Calculated properties

Q: What does r²SCAN give for rutile VO2(100) (6.9 Å thick layer)?
A: The computed VBM–CBM gap is 0.0 eV.
In experiments on bulk VO2 (phase not stated), the band gap is 0.67 eV (semiconducting state, below transition).

Task: estimate the PBE result for the (100) surface of α-cristobalite SiO2 (P43212) (5.1 Å film).
Answer: mean nearest-neighbour distance 1.647 Å, vertical distance between the film's topmost and bottommost nuclei 2.171 Å and minimum distance between any two atoms 1.634 Å

Task: estimate the PBE result for the (110) surface of Pt2AgZn (P4/mmm) (4.0 Å film) (remark: doubtful).
Answer: DOS near E_F (about ±0.2 eV) 0.599 states/eV per atom

Task: estimate the PBE+D3(BJ) result for PtS2 (platinum sulfide) (No. 164).
Answer: lattice parameter a 3.579 Å, lattice constant c 4.674 Å, calculated density 8.302 g/cm3, mean nearest-neighbour distance 2.392 Å and average interlayer spacing 4.674 Å
Measurements on it find a = 3.544, c = 5.029 Å (CdI2 type) and a density of 7.66 g/cm³ (298 K).

Q: What does r²SCAN give for the point defect Vac_{W}[0] (site 1 of 2) in VW2N3 (vanadium tungsten nitride) (No. 38) (supercell size: 30 atoms)?
A: The DOS near E_F (about ±0.4 eV) is 0.308 states/eV per atom.

Task: estimate the r2SCAN+D3(BJ) result for ordered W0.5Mo0.5S2 (No. 8).
Answer: formation energy per atom -1.0 eV/atom

Q: What does PBE give for the point defect V_{Ni}[0] in Co3NiSi4 (cobalt nickel silicide) (No. 146) (32-atom host supercell, chemical potentials taken from the elemental phases)?
A: The E_f is 1.1 eV.

Task: estimate the PBEsol result for a (10-10)-oriented surface of PbSnS2 (lead tin sulfide) (No. 166) (4.8 Å thick layer).
Answer: mean nearest-neighbour distance 2.612 Å, vertical distance between the film's topmost and bottommost nuclei 4.045 Å and minimum distance between any two atoms 2.559 Å

Task: estimate the GFN1-xTB (tight binding) result for a neutral Si vacancy (site 1 of 4) in GeSi4C (Imm2) (30-atom cell).
Answer: DOS near E_F (about ±0.4 eV) 0.174 states/eV per atom

Q: What does PBE give for chalcopyrite AgAlTe2?
A: The lattice parameter a is 6.409 Å, the lattice constant c is 12.24 Å, the calculated density is 5.153 g/cm3, the mean nearest-neighbour distance is 2.698 Å and the avg. distance from Al to its 4 NNs is 2.659 Å.
Experimentally, AgAlTe2 (I-42d) has a = 6.296, c = 11.83 Å (chalcopyrite).

Task: estimate the PBE result for a (100)-oriented surface of Fe-Pt-Ni compound FePtNi (No. 44) (4.0 Å thick layer).
Answer: DOS near E_F (about ±0.2 eV) 1.105 states/eV per atom, spin polarization near the Fermi level -63.70 % and largest local spin magnetic moment μ_spin 3.092 μ_B

Q: What does B3LYP give for Si2GeN4 (No. 1) (remark: doubtful: it includes the strain energy of another functional's geometry)?
A: The mixing energy relative to Ge3N4 and Si3N4 in the P31c structure is 6.829 meV per atom.

Task: estimate the WC result for the Ni-Cu-Al compound NiCuAl (No. 156).
Answer: DOS near E_F (about ±0.4 eV) 0.600 states/eV per atom

Task: estimate the PET-OMAD-S (machine-learned potential) result for the point defect Ag_{Zn}[0] in Li-Ag-Zn compound Li6AgZn (No. 166) (32-atom host supercell, chemical potentials taken from the elemental phases).
Answer: E_f -0.2 eV

Task: estimate the PBE result for TiFeS2 (titanium iron sulfide) (No. 164).
Answer: DOS near E_F (about ±0.4 eV) 0.776 states/eV per atom, spin polarization near the Fermi level -56.36 % and largest local spin magnetic moment μ_spin 2.497 μ_B

Task: estimate the PBE result for the point defect Ge_{Al} (next to 4 P) in Al3P2As (No. 156) (1 out of 12) (remark: doubtful).
Answer: net spin magnetic moment per cell 0.444 μ_B and largest local spin magnetic moment μ_spin 0.051 μ_B

Q: What does r²SCAN give for an atomically thin sheet of Tl2O (thallium oxide)?
A: The CBM depth below vacuum is 3.8 eV.

Task: estimate the PBE result for the (110) surface of YAlSi (Cmcm) (7.5 Å film).
Answer: DOS near E_F (about ±0.2 eV) 0.575 states/eV per atom

Q: What does MACE-MPA-0 (machine-learned potential) give for Ga4AlPAs4 (Imm2)?
A: The K_0 is 73 GPa.

Q: What does PBE give for MoGeSi(100) (No. 65) (4.6 Å thick layer)?
A: The DOS near E_F (about ±0.2 eV) is 0.659 states/eV per atom.

Q: What does LAK give for rock salt SrSe?
A: The computed VBM–CBM gap is 2.9 eV.
Measurements on it find an optical gap of 3.73 eV (NaCl type, 300 K, absorption edge).

Task: estimate the LDA result for the (110) surface of NbZrCN (P4/mmm) (4.5 Å film) (remark: doubtful: it includes the strain energy of another functional's geometry).
Answer: surface energy σ 1.8 J m-2

Task: estimate the PBE+D3 result for ordered In0.5Al0.5N(11-20) (No. 156) (10.0 Å thick layer).
Answer: CBM depth below vacuum 4.3 eV

Q: What does MACE-MPA-0 (machine-learned potential) give for NiAs-type PdSb?
A: The V/N is 21 Å³/atom.
When it is measured, the volume is 20.10 Å³/atom (diffraction).

Q: What does PBEsol give for a (110)-oriented surface of OsRuB4 (osmium ruthenium boride) (No. 25) (4.9 Å thick layer)?
A: The mean nearest-neighbour distance is 1.866 Å, the vertical distance between the film's topmost and bottommost nuclei is 3.130 Å and the minimum distance between any two atoms is 1.732 Å.

Task: estimate the LDA result for Ga6AlInP6As2 (P1) (remark: doubtful: it includes the strain energy of another functional's geometry).
Answer: mixing energy relative to Ga3AlP3As and Ga3InP3As in the Cm structure 0.984 meV per atom

Task: estimate the r2SCAN+D3(BJ) result for a sheet of WSSe (P-3m1) (4 layers).
Answer: energy of cleavage 0.5 J m-2

Task: estimate the rev-vdW-DF2 result for Cl substituting for Se (site 1 of 3) in NbMoSe3Te (P3m1) (1 in 12) (remark: doubtful: the cells may differ in a second way, such as a distortion that only some of them made, so their differences needn't come from the stated change).
Answer: ΔE_sub 0.4 eV

Q: What does PBEsol give for a (010)-oriented surface of Au2O3 (gold oxide) (No. 43) (12.8 Å thick layer)?
A: The ionization energy is 6.5 eV.

Q: What does PBEsol give for TiZrCN(110) (No. 123) (11.2 Å thick layer)?
A: The surface energy σ is 1.4 J m-2.

Q: What does LDA give for Na2CuF4 (sodium copper fluoride) (No. 14)?
A: The largest local spin magnetic moment μ_spin is 0.693 μ_B.

Q: What does SCAN give for In2AlAs2Sb(100) (No. 44) (6.5 Å thick layer) (remark: doubtful: it includes the strain energy of another functional's geometry)?
A: The surface energy σ is 0.6 J m-2.